HSE06+D3 predicts that Mo₂S₃ (molybdenum(III) sulfide) (P2₁/m) has a Mo spin magnetic moment ms of 0.39 Bohr magnetons.
As measured, PdIn (Pm-3m) has a = 3.246 Å (CsCl type). BLYP gives PdIn (Pm-3m) a unit-cell edge length a of 3.390 Å.
Experimentally, TiYO3 (Pnma) has a highest zone-centre phonon of 650 cm⁻¹ (single crystal, 80 K, polarized Raman scattering). r2SCAN0 predicts that perovskite TiYO₃ (remark: without LO-TO splitting) has an ω_max(Γ) of 702 cm^-1.
HSE06+D3 predicts that PbO (plumbous oxide) (P4/nmm) has an optical dielectric constant of 5.92.
Experimentally, MgFe2O4 (spinel, Fd-3m) has an ordered moment of 2.48 μB (for Fe, Fe3+ on octahedral B site, 14 mol% Mg on A sites, neutron diffraction). LAK predicts that inverse spinel magnesium ferrite (Imma) has a Fe spin magnetic moment ms of 3.90 Bohr magnetons.
Experiment gives LaOBr (P4/nmm) a band gap of 5.35 eV (powder, diffuse reflectance). CAM-B3LYP predicts that LaOBr (lanthanum oxide bromide) (P4/nmm) (structure relaxed at the r²SCAN level) has a computed Eg of 8.38 eV.
HSE06, corrected for spin-orbit coupling predicts that Sn₃Hf₅ (P6₃/mcm) has a formation energy from the elements of -0.47 eV/atom.
r2SCAN+rVV10, corrected for spin-orbit coupling gives Pb4V2O4(Se2O5)(SeO3)4 (Fdd2) a formation energy from the elements of -1.35 eV/atom.